| crystal | symmetry | case | observed | functional | remark | result |
|---|---|---|---|---|---|---|
| monoclinic ZrTi<sub>2</sub>N | C2/m | - | - | PBEsol | - | DOS near E<sub>F</sub> (about ±0.4 eV) 0.602 states/eV per atom |
| Fr2K2OI2 | I4/mmm | - | - | HSE06 | - | average electron effective mass 0.32 mₑ |
| hexagonal La<sub>2</sub>PdCuGe<sub>2</sub> | P-6m2 | on the lattice of La2NiCuGe2 | - | r2SCAN | - | electron-phonon resistivity at 300 K 39 micro-ohm cm |
| theta-aluminum oxide | - | -2% biaxial strain in the (001) plane | unstrained Al2O3 (corundum, R-3c): highest zone-centre phonon = 751 cm⁻¹ (ceramic, Raman backscattering) | r2SCAN | without LO-TO splitting | maximum zone-center phonon frequency (no LO-TO splitting) 851 cm-1 |
| tetragonal PtAu<sub>3</sub> | P4/mmm | - | - | r2SCAN | without LO-TO splitting | maximum zone-center phonon frequency (no LO-TO splitting) 159 cm-1 |
| hexagonal Ta<sub>3</sub>RuV<sub>2</sub>N<sub>6</sub> | P-6 | - | - | r2SCAN | - | density 10.88 g cm⁻³; average nearest-neighbor distance 2.042 Å; lattice parameter along the a axis 5.110 Å; unit-cell parameter c 5.600 Å; average distance from the Ru site to its 6 nearest neighbors 2.145 Å |
| NbMo2CrO6 | R3 | - | - | PBEsol | doubtful | v<sub>t</sub> (polycrystal) 3.003 km/s; Debye temperature from elastic constants 464.3 K |
| Ba3AsBr3 | Pm-3m | - | - | r2SCAN+D3(BJ) | doubtful | ε<sub>∞</sub> (isotropic average) 4.566; static refractive index n(0) averaged over directions 2.137 |
| tetragonal CsLi<sub>2</sub>TeBr | I4mm | - | - | PBEsol | - | bulk modulus 14 GPa |
| cubic Ba<sub>4</sub>Pt | Pm-3m | - | - | r2SCAN | - | min. optical phonon freq. at Γ (imag. as negative) 41.74 cm-1; electron-phonon coupling parameter 0.192; electronic mean free path ℓ at 300 K 11.00 nm |
| orthorhombic Ga<sub>2</sub>Al<sub>2</sub>B<sub>3</sub>P<sub>7</sub> | Imm2 | - | - | PBE0 | - | calculated band-gap energy 2.0 eV |
| cubic Fr<sub>2</sub>LuAgBr<sub>6</sub> | Fm-3m | -1.5% uniaxial strain along [110] | - | r2SCAN | - | average volume per atom 35 Å³/atom |